Calculated properties

rhombohedral Na<sub>3</sub>Ag<sub>3</sub>As<sub>2</sub> (R-3m, No. 166) (uniaxially strained by +1.2% along [1-100]) was studied in PBEsol (remark: doubtful: the gap is so narrow that the bands may be crossed or inverted), where its calculated minimum direct energy gap equals 0.405 eV.
Within r2SCAN0, monoclinic Ca<sub>2</sub>LaInS<sub>4</sub> (P2/m, No. 10) ((001) biaxial strain, ε<sub>∥</sub> = +2.4%, ε<sub>⊥</sub> = 0) is found to have a calculated minimum direct energy gap of 2.174 eV.
Within PBEsol, MgRh2S4 (Fd-3m) (on the lattice of MnRh2S4) is found to have a calculated minimum direct energy gap of 0.832 eV.
alpha-PbO2-type SiO<sub>2</sub> was studied in evGW@r2SCAN, where its calculated minimum direct energy gap equals 9.712 eV. In experiments on SiO2 (P42/mnm), the optical gap is 8.75 eV (single crystal, 290 K, optical absorption threshold).
Within MS2, tetragonal Ca<sub>2</sub>ScSbO<sub>6</sub> (P4/mmm, No. 123) is found to have a calculated minimum direct energy gap of 2.056 eV.
Within r2SCAN+D3(BJ), ZrTeSe4 (C2/m) (+3% biaxial strain in the (100) plane, other dimensions held) is found to have a calculated minimum direct energy gap of 0.688 eV.
tetragonal SbSO (I4/mmm, No. 139) (at 2 GPa) was studied in HSE06 (remark: doubtful), where its calculated minimum direct energy gap equals 1.374 eV.
Within LDA, alamosite (PbSiO<sub>3</sub>) is found to have a calculated minimum direct energy gap of 3.038 eV.